Computed values

| Compound | Symmetry | Functional | Remark | Result | experiment |
|---|---|---|---|---|---|
| Zn6Mn2As2Te5 | P42/nmc | r2SCAN+rVV10 | - | maximum local magnetic moment 3.99 Bohr magnetons; magnetisation μ_0M 0.00 T; ferromagnetic stabilization energy relative to the lowest competing magnetic order -419 meV per magnetic atom | - |
| tetragonal Pd2Ca2O5 | No. 84 | DFT-r2SCAN | - | maximum local magnetic moment 0.47 Bohr magnetons; magnetisation μ_0M 0.20 T; absolute value of the spin polarization at E_F 99 %; ferromagnetic stabilization energy relative to the lowest competing magnetic order 8 meV per magnetic atom | - |
| CaCoCrVSe6 | Cm | DFT-r2SCAN | the magnetic order is undecided | maximum local magnetic moment 2.99 Bohr magnetons; magnetisation μ_0M 0.24 T; absolute value of the spin polarization at E_F 81 %; ferromagnetic stabilization energy relative to the lowest competing magnetic order 0.0 meV per magnetic atom | - |
| orthorhombic TaMnBaN3 | No. 62 | DFT-r2SCAN | - | maximum local magnetic moment 3.86 Bohr magnetons; magnetisation μ_0M 0.00 T; ferromagnetic stabilization energy relative to the lowest competing magnetic order -98 meV per magnetic atom | - |
| orthorhombic ZnCoZr3 | No. 63 | DFT-r2SCAN | - | maximum local magnetic moment 1.70 Bohr magnetons; magnetisation μ_0M 0.00 T; absolute value of the spin polarization at E_F 0.00 %; ferromagnetic stabilization energy relative to the lowest competing magnetic order -27 meV per magnetic atom | - |
| monoclinic NiTeSe5 | No. 4 | r2SCAN+rVV10 | - | maximum local magnetic moment 1.17 Bohr magnetons; magnetisation μ_0M 0.01 T; absolute value of the spin polarization at E_F 5 % | - |
| SrNiC | Cm | DFT-r2SCAN | the magnetic order is undecided | maximum local magnetic moment 0.17 Bohr magnetons; magnetisation μ_0M 0.00 T; absolute value of the spin polarization at E_F 0.00 %; ferromagnetic stabilization energy relative to the lowest competing magnetic order -1 meV per magnetic atom | - |
| TiFeZn | P3m1 | DFT-r2SCAN | - | maximum local magnetic moment 2.67 Bohr magnetons; magnetisation μ_0M 0.31 T; absolute value of the spin polarization at E_F 22 % | - |
| monoclinic Co2NbAs3 | No. 12 | r2SCAN+rVV10 | the magnetic order is undecided | maximum local magnetic moment 1.19 Bohr magnetons | - |
| Cu2MoO5 | C2/m | r2SCAN+U | - | maximum local magnetic moment 0.61 Bohr magnetons; magnetisation μ_0M 0.00 T; ferromagnetic stabilization energy relative to the lowest competing magnetic order -28 meV per magnetic atom | - |
| tetragonal Co2GeS4 | No. 121 | DFT-r2SCAN | - | maximum local magnetic moment 2.20 Bohr magnetons; magnetisation μ_0M 0.00 T; ferromagnetic stabilization energy relative to the lowest competing magnetic order -141 meV per magnetic atom | - |
| tetragonal Sr2N3H | No. 109 | DFT-r2SCAN | - | maximum local magnetic moment 0.27 Bohr magnetons; magnetisation μ_0M 0.00 T; ferromagnetic stabilization energy relative to the lowest competing magnetic order -81 meV per magnetic atom | - |
| orthorhombic Pt2O3 | No. 66 | DFT-r2SCAN | - | maximum local magnetic moment 0.33 Bohr magnetons; magnetisation μ_0M 0.03 T; absolute value of the spin polarization at E_F 12 %; ferromagnetic stabilization energy relative to the lowest competing magnetic order -20 meV per magnetic atom | - |
| CoPd3Ge2 | P-62m | DFT-r2SCAN | - | maximum local magnetic moment 1.44 Bohr magnetons; magnetisation μ_0M 0.00 T; absolute value of the spin polarization at E_F 0.00 %; ferromagnetic stabilization energy relative to the lowest competing magnetic order -6 meV per magnetic atom | - |
| monoclinic TiMn2O6 | No. 7 | DFT-r2SCAN | - | maximum local magnetic moment 2.40 Bohr magnetons; magnetisation μ_0M 0.00 T; ferromagnetic stabilization energy relative to the lowest competing magnetic order -26 meV per magnetic atom | - |
| orthorhombic Fe9F31 | No. 38 | r2SCAN+U | - | maximum local magnetic moment 4.09 Bohr magnetons; magnetisation μ_0M 0.00 T | - |
| trigonal Fe2Mg5O8 | No. 164 | DFT-HSE06 | - | maximum local magnetic moment 3.66 Bohr magnetons; magnetisation μ_0M 0.00 T; ferromagnetic stabilization energy relative to the lowest competing magnetic order -221 meV per magnetic atom | - |
| cubic GaMn3C | No. 221 | DFT-r2SCAN | - | maximum local magnetic moment 3.07 Bohr magnetons; magnetisation μ_0M 0.00 T; absolute value of the spin polarization at E_F 0.00 %; ferromagnetic stabilization energy relative to the lowest competing magnetic order -16 meV per magnetic atom | ordered moment 1.8 μB (cubic perovskite type, for Mn, 4.2 K, antiferromagnetic state, neutron diffraction), saturation moment per atom 0.6622 μB (powder, in a saturating field, 4.2 K, high-field magnetisation) |
| NbMnAuSnSi | Pm | DFT-r2SCAN | - | maximum local magnetic moment 4.21 Bohr magnetons; magnetisation μ_0M 0.00 T; absolute value of the spin polarization at E_F 0.00 %; ferromagnetic stabilization energy relative to the lowest competing magnetic order -6 meV per magnetic atom | - |
| orthorhombic MnLiSBr | No. 31 | r2SCAN+U+rVV10 | - | maximum local magnetic moment 4.29 Bohr magnetons; magnetisation μ_0M 0.00 T; ferromagnetic stabilization energy relative to the lowest competing magnetic order -60 meV per magnetic atom | - |
| trigonal Re2MnO6 | No. 162 | DFT-r2SCAN | - | maximum local magnetic moment 2.50 Bohr magnetons; magnetisation μ_0M 0.00 T; absolute value of the spin polarization at E_F 0.00 %; ferromagnetic stabilization energy relative to the lowest competing magnetic order -21.2 meV per magnetic atom | - |
| rhombohedral Rh2GaFe3O9 | No. 167 | r2SCAN+U | the magnetic order is undecided | maximum local magnetic moment 3.77 Bohr magnetons; magnetisation μ_0M 0.36 T; ferromagnetic stabilization energy relative to the lowest competing magnetic order -274 meV per magnetic atom | - |
| tetragonal AlV5Ti2 | No. 123 | DFT-PBEsol | - | maximum local magnetic moment 0.93 Bohr magnetons; magnetisation μ_0M 0.00 T; absolute value of the spin polarization at E_F 0.00 %; ferromagnetic stabilization energy relative to the lowest competing magnetic order -13 meV per magnetic atom | - |
| Sn2MoTe5 | P-1 | r2SCAN+rVV10 | - | maximum local magnetic moment 2.22 Bohr magnetons; magnetisation μ_0M 0.00 T; absolute value of the spin polarization at E_F 0.00 %; ferromagnetic stabilization energy relative to the lowest competing magnetic order -29 meV per magnetic atom | - |